DFT results

Eu2SrAlP3 (Cmce, no. 64) by PBE+U -> formation energy -1.07 eV/atom
Sc2InAl2N5 (Immm, no. 71) by DFT (PBE) (remark: doubtful: it includes the strain energy of another functional's geometry) -> formation energy -1.07 eV/atom
RuRh3Co2 (C2/m, no. 12) by SevenNet-l3i5 (machine-learned potential) -> Hill shear modulus 65.33 GPa, E_Hill 177.4 GPa, isotropic Poisson ratio (VRH) 0.358, isotropic aggregate VP 5.158 km s⁻¹, shear sound speed (polycrystalline) 2.428 km s⁻¹, elastic Debye temperature θD 344.4 K
Cs2NaYCl6 (dicesium sodium yttrium hexachloride) (P4/mmm, no. 123), P4/mmm order with 67% unlike pairs by DFT (PBEsol) -> energy difference ΔE with respect to the Fm-3m ordered configuration 37.70 meV atom⁻¹
CdZnS2 (P3m1, no. 156) by PBE+D3(BJ) -> elastic stiffness coefficient c33 125.3 GPa, elastic stiffness coefficient c44 21.35 GPa, isotropic Poisson ratio (VRH) 0.349, isotropic aggregate VP 4.737 km s⁻¹, shear sound speed (polycrystalline) 2.280 km s⁻¹, elastic Debye temperature θD 270.5 K
MnB2 (manganese diboride) (P6/mmm, no. 191), +0.8% biaxial strain in the (0001) plane by PET-OMat-S (machine-learned potential) -> volume per atom 7.6 Å^3/atom [expt.: unstrained MnB2 (P6/mmm): volume = 7.93 Å³/atom (diffraction)]
HgZnTe2 (P3m1, no. 156) by DFT-LDA -> volume per atom 30.3 Å^3/atom
HfGeO4 (hafnium germanate) (I-4m2, no. 119) by DFT (PBEsol) -> volume per atom 12.3 Å^3/atom [expt.: HfGeO4 (I41/a): volume = 10.34 Å³/atom (diffraction)]